Calculated properties

According to rVV10, NbW5 (Cmmm) (at 3 GPa) has a D(E) averaged from about 0.2 eV below to about 0.2 eV above E_F of 0.408 states/eV per atom. At the PBEsol level, Ta5SbAs3 (Cm) (+2% biaxial strain in the (001) plane) shows a D(E) averaged from about 0.2 eV below to about 0.2 eV above E_F of 0.368 states/eV per atom, an energy relative to the unstrained structure of 11.71 meV atom⁻¹ and a mean in-plane stress (negative in compression) of 4.797 GPa. According to r2SCAN, PbSi3 (R3m) (on the lattice of SnSi3) has a D(E) averaged from about 0.2 eV below to about 0.2 eV above E_F of 0.072 states/eV per atom. At the PBEsol level, PtGe3Se3Te (P4/mmm) (+2% uniaxial strain along [110], other dimensions held) (remark: doubtful) shows a D(E) averaged from about 0.2 eV below to about 0.2 eV above E_F of 0.252 states/eV per atom. According to optB86b-vdW, B1 InSe has a D(E) averaged from about 0.2 eV below to about 0.2 eV above E_F of 0.502 states/eV per atom, a ⟨v_F⟩ of 8.397 10⁵ m/s and an energy difference ΔE with respect to the R3m phase of 28.07 meV atom⁻¹. According to RPBE, Co (Im-3m) has a D(E) averaged from about 0.2 eV below to about 0.2 eV above E_F of 1.480 states/eV per atom, a ⟨v_F⟩ of 3.313 10⁵ m/s, a spin polarization near the Fermi level of -79.67 % and a largest atomic spin magnetic moment of 1.861 μ_B. In the lab, Co (Im-3m) shows an ordered moment of 1.7 μB (film, for Co). According to rev-vdW-DF2, CrVS4 (P-6m2) (+0.75% biaxial strain in the (0001) plane) has a D(E) averaged from about 0.2 eV below to about 0.2 eV above E_F of 0.410 states/eV per atom, a spin polarization near the Fermi level of -22.14 % and a largest atomic spin magnetic moment of 0.527 μ_B. At the PBE level, Mo2N (R-3m) (-2.25% biaxial strain in the (0001) plane, other dimensions held) shows a D(E) averaged from about 0.2 eV below to about 0.2 eV above E_F of 0.553 states/eV per atom, a ⟨v_F⟩ of 4.145 10⁵ m/s, an energy relative to the unstrained structure of 28.51 meV atom⁻¹ and a mean in-plane stress (negative in compression) of -17.50 GPa.